Simulation summary

WMo3Te8 (Imm2), +1.5% uniaxial strain along [001] by r²SCAN => calculated E<sub>g</sub> 0.82 eV
ZrTa<sub>3</sub>C<sub>4</sub> (#65), in the Ta<sub>3</sub>TiC<sub>4</sub> lattice by MS2 => calculated E<sub>g</sub> 0.00 eV
Ag<sub>2</sub>SiF<sub>6</sub> (#225) by GW (G0W0@PBE) => calculated E<sub>g</sub> 5.53 eV
GaLaO<sub>3</sub> (#221), under 4 GPa pressure by WC => calculated E<sub>g</sub> 3.36 eV; vs measured: GaLaO3 (Pnma) at ambient pressure: band gap 4.4 eV
CuLiHBr (#160) by PBE0 => calculated E<sub>g</sub> 4.47 eV
ordered Ta<sub>0.5</sub>Nb<sub>0.5</sub>MoAs<sub>2</sub> (#6), (001)-plane biaxial strain: -3.6% by PBEsol => calculated E<sub>g</sub> 0.00 eV
AlInO<sub>3</sub> (#155), R32-ordered, unlike-pair fraction 75% by HSEsol => calculated E<sub>g</sub> 3.86 eV
FePdCo2 (I4/mmm), +1.2% biaxial strain in the (001) plane by PBEsol => calculated E<sub>g</sub> 0.00 eV
Ge<sub>3</sub>N<sub>4</sub> (#220) by PBEsol => calculated E<sub>g</sub> 1.89 eV
ZrHfO4 (P2/c), on the lattice of ZrTiO4 by HSE06 => calculated E<sub>g</sub> 6.10 eV
SnWS<sub>4</sub> (#187), (0001)-plane biaxial strain: -1.2% by HSE06 => calculated E<sub>g</sub> 0.57 eV
ZnO (#194) by PBE0 => calculated E<sub>g</sub> 3.02 eV; vs measured: ZnO (P63mc): band gap 3.37 eV (powder, 10 K, photoluminescence)
GeSb<sub>2</sub>Se<sub>2</sub>Te<sub>2</sub>, ultrathin sheet by HSE06 => calculated E<sub>g</sub> 0.95 eV
Li<sub>6</sub>CS (#187), (0001)-plane biaxial strain: +1.5% by PBE => calculated E<sub>g</sub> 0.00 eV
ordered W<sub>0.25</sub>Mo<sub>0.75</sub>O<sub>3</sub> (#6) by HSE06@PBE => calculated E<sub>g</sub> 3.01 eV
GeBi<sub>2</sub>Te<sub>4</sub> (#166), (0001)-plane biaxial strain: -1% by LDA => calculated E<sub>g</sub> 0.46 eV; vs measured: unstrained GeBi2Te4 (trigonal, R-3m): band gap 0.19 eV
SnPbAg (#69) by PBEsol => calculated E<sub>g</sub> 0.00 eV
Cs2Ni2Cl3I3 (Cm) by HSE06 => calculated E<sub>g</sub> 2.83 eV
PbSiGe<sub>2</sub> (#160), [0001] axis strained uniaxially by +1.6% by PBE => calculated E<sub>g</sub> 0.00 eV
Ga<sub>4</sub>NiPdLa<sub>2</sub> (#38), [010] axis strained uniaxially by +1% by LDA => calculated E<sub>g</sub> 0.00 eV
Pb<sub>3</sub>Si<sub>5</sub> (#38) by PW91 => calculated E<sub>g</sub> 0.00 eV
VN (#187), in the WN lattice by optB88-vdW => calculated E<sub>g</sub> 0.00 eV; vs measured: unstrained VN (NaCl type, Fm-3m): band gap 0 eV (a metal, no gap)
ScVGe4 (F222) by PBEsol => calculated E<sub>g</sub> 0.00 eV
ordered Sn<sub>0.25</sub>Si<sub>0.25</sub>Ge<sub>0.5</sub> (#25), (010)-plane biaxial strain: -1% by LDA => calculated E<sub>g</sub> 0.00 eV
ordered K<sub>0.5</sub>Na<sub>0.5</sub>MgAs (#99) by HSE03 => calculated E<sub>g</sub> 1.55 eV
ordered GaSe<sub>0.5</sub>S<sub>0.5</sub>, ultrathin sheet, both in-plane lattice constants changed by -0.5% by r²SCAN => calculated E<sub>g</sub> 2.78 eV
HfSi<sub>2</sub>C<sub>2</sub>Sn (#44), in the GeSi<sub>2</sub>C<sub>2</sub>Sn lattice by PBE => calculated E<sub>g</sub> 0.00 eV
Ca2F3Cl (R3m), at 2 GPa by HSE06@PBE => calculated E<sub>g</sub> 7.51 eV
Na2SrSiS4 (I-42m) by r²SCAN => calculated E<sub>g</sub> 3.56 eV; vs measured: Na2SrSiS4 (trigonal): band gap 3.87 eV
AlGaInN<sub>3</sub> (#9), [010] axis strained uniaxially by +0.8% by PBE0 => calculated E<sub>g</sub> 3.39 eV
LuCl3 (P63/m) by HSE03 => calculated E<sub>g</sub> 4.93 eV
ordered Ga<sub>0.5</sub>Al<sub>0.5</sub>As<sub>0.5</sub>Sb<sub>0.5</sub> (#160), (0001)-plane biaxial strain: +1.6% by rSCAN => calculated E<sub>g</sub> 0.00 eV